First-principles data

Q: What does DFT-r2SCAN give for the (11-2) surface of niobium tungsten oxide NbWO₅ [C2/c, #15] (another cut of the same face)?
A: The work function is 4.91 eV.

Q: What does r2SCAN+rVV10 give for the manganese gallium germanide MnGaGe [P4/nmm, #129]?
A: The bulk modulus is 75 GPa.

Q: What does r2SCAN+rVV10 give for the Th-Al compound Th₃Al₄ [Immm, #71]?
A: The bulk modulus is 81 GPa.

Q: What does r2SCAN+rVV10 give for the (110) surface of magnesium zinc telluride MgZn₃Te₄ [I-42m, #121] (against: ZnTe)?
A: The semilocal ionisation energy is 5.58 eV and the semilocal electron affinity is 3.57 eV.

Task: estimate the DFT-r2SCAN result for the Sc-Co compound Sc₆Co₅ [Immm, #71].
Answer: largest atomic moment 1.21 μB, magnetisation 0.00 T, size of the spin polarisation at Fermi level 0.00 % and lead of parallel spins over the best other order -45 meV per magnetic atom

Task: estimate the DFT-r2SCAN result for the Ti-Zn compound Ti₆Zn₇ [R-3m, #166].
Answer: volume 15.1 Å³ per atom

Q: What does HSE06 (on a learned potential's structures, which DFT didn't relax again where its forces were small, with any size correction from that potential's own relaxations, and in HSE06's lattice) give for SrCuF4 [I4/mcm]?
A: The migration barrier for F by vacancies along the easiest path, by HSE06 is 0.238 eV.

Q: What does DFT-r2SCAN give for the terbium nickel silicide TbNiSi₂ [Cmcm, #63] (remark: 4f moments left out)?
A: The net magnetic moment is 0.00 μB per atom.

Q: What does DFT-r2SCAN give for the Cr-Rh compound Cr₃Rh₇ [C2/m, #12]?
A: The density is 10.71 g/cm³, the energy above competing phases is 66 meV/atom, the cohesive energy is 4.94 eV/atom and the states at Fermi level is 1.06 per eV per atom.

Experiment gives HoRh (Pm-3m) a volume of 19.44 Å³/atom (diffraction).
Task: estimate the DFT-r2SCAN result for the Ho-Rh compound HoRh [Pm-3m, #221].
Answer: volume 19.4 Å³ per atom

Q: What does DFT-HSE06 give for the rubidium gallium oxide RbGaO₂ [Pbca, #61]?
A: The computed least direct gap is 4.86 eV, the density is 4.75 g/cm³ and the energy above competing phases is -94 meV/atom.

Task: estimate the the RPA on formation and cohesion (on r2SCAN's orbitals) result for the cadmium titanium oxide Cd₂TiO₄ [Pbam, #55] (remark: from hcp Ti).
Answer: formation energy by the RPA -2.08 eV per atom

Q: What does DFT-r2SCAN give for the yttrium aluminum technetium oxide Y₂₄Al₇TcO₄₈ [P1, #1]?
A: The formation energy is -3.65 eV per atom.

Task: estimate the DFT-r2SCAN result for the Li-La-Al compound LiLaAl [Imma, #74].
Answer: computed band gap 0.00 eV

Q: What does DFT-PBEsol give for Re2N [P63/mmc]?
A: The shear modulus is 205 GPa and the Young's modulus is 530 GPa.

Task: estimate the r2SCAN, calibrated result for the Pt-Sn compound Pt₃Sn₂ [Cmcm, #63] (element: Sn).
Answer: isomer shift of ¹¹⁹Sn 1.58 mm/s